First-principles data

| formula | symmetry | case | theory | remark | computed energy gap [eV] | expt. |
|---|---|---|---|---|---|---|
| Te8Se | C2 | (100) surface, 11.1 Å slab | DFT-PBE | - | 0.60 | - |
| W2GeSi | P-6m2 | (11-20) surface, 4.7 Å film | DFT-PBEsol | - | 0.00 | - |
| ZrO2 (zirconium oxide) | - | (100) film, approximately 8 Å thick | MS2 | - | 3.91 | - |
| TiZrGe2O8 | Immm | - | HSE06+D3(BJ) | - | 3.11 | - |
| Co2ZrSi2 | I4/mmm | - | DFT-r2SCAN | - | 0.00 | - |
| trigonal Te | P3121 | - | revPBE+D3(BJ) | - | 0.00 | band gap 0.34 eV (300 K) |
| BaLu2Zr intermetallic | P-6m2 | (11-20) surface, 5.2 Å slab | DFT-PBE | - | 0.00 | - |
| w-BN | P63mc | (11-20) surface, 12.8 Å slab | HSE06@PBE | - | 5.45 | bulk BN (hexagonal, P63/mmc): band gap 6.4 eV (approximate) |
| LuGa3 intermetallic | Pm-3m | (111) surface, 12.0 Å slab | DFT (LDA) | - | 0.00 | bulk LuGa3 (Pm-3m): band gap 0 eV (a metal, no gap) |
| SnPb2SeTe2 | Imm2 | - | DFT-r2SCAN | - | 0.44 | - |
| zinc-blende CdS | - | (110) surface, 8.4 Å slab | HSE06@PBE | - | 2.49 | bulk CdS (zincblende, F-43m): band gap 2.4 eV (300 K, direct) |
| GeSiO4 | Pc | (010) surface, 21.2 Å slab | PBE0@PBE | - | 5.64 | - |
| NaPb intermetallic | P4/mmm | - | PBE+SOC | - | 0.00 | - |
| LaB5P | P4mm | (110) surface, 5.9 Å slab | DFT-PBE | - | 0.00 | - |
| MgSnO3 | - | (0001) film, about 10 Å thick, with Ca for the outermost Mg | HSEsol | - | 3.82 | - |
| ZrTiO4 (zirconium titanium oxide) | Pmc21 | - | r2SCAN0 | - | 5.47 | ZrTiO4 (alloy, Pbcn): band gap 3.65 eV (diffuse reflectance at room temperature) |
| LiSc intermetallic | P4/mmm | - | WC | - | 0.00 | - |
| rock-salt TlBr | - | (001) surface, 13.5 Å slab | PBE0@PBE | - | 4.18 | bulk TlBr (Pm-3m): band gap 2.68 eV |
| HfO2 (hafnium oxide) | P42/nmc | (100) surface, 3.6 Å slab | HSE06@PBE | - | 5.68 | bulk HfO2 (monoclinic, P21/c): band gap 5.7 eV |
| PdAu3 intermetallic | I4/mmm | (100) surface, 8.1 Å slab | DFT-PBEsol | - | 0.00 | - |
| MnP (manganese phosphide) | - | (001) film, approximately 9 Å thick, with Te on the outermost P sites | PW91 | - | 0.00 | - |
| Mo2WS4Se2 | Cm | sheet, 1-layer | HSE06@PBE | - | 2.29 | - |
| PdSn | Pnma | (001) surface, 6.3 Å film | DFT-PBE | - | 0.00 | bulk PdSn (B31, Pnma): band gap 0 eV (a metal, no gap) |
| As2Te3 | C2/m | sheet, thickness of 3 layers | DFT-HSE06 | doubtful: the step to a band edge, which was taken from another method's bands, may not hold here | 0.89 | bulk As2Te3 (C2/m): band gap 1.0 eV (298 K) |
| Pa4S7O | P-43m | - | DFT-HSE06 | - | 0.00 | - |
| GaAlO3 (gallium aluminum oxide) | R32 | - | DFT (LDA) | - | 3.60 | GaAlO3 (alloy, R-3c): band gap 6.45 eV (film, XPS energy-loss onset) |
| AlSe (aluminum selenide) | C2/m | - | r2SCAN+D3(BJ) | - | 1.55 | - |
| Sb2Se2Te | R3m | sheet, thickness of 3 layers | DFT (LDA) | doubtful: the gap is so narrow that the bands may be crossed or inverted | 0.11 | - |
| Ti2Zr2S5Se3 | - | sheet | DFT-PBE | - | 0.00 | - |
| NiNb2S5 (nickel niobium sulfide) | Cmcm | sheet, thickness of 2 layers | PBE+D3(BJ) | - | 0.00 | - |
| BiSbTe3 | R3m | sheet, 1 layer | GLLB-SC | - | 1.48 | - |
| AlGa3As4 (aluminum gallium arsenide) | Cm | - | HSE03 | - | 1.11 | Ga0.75Al0.25As (alloy, F-43m): band gap 1.81 eV (film, 300 K, direct, reflectivity) |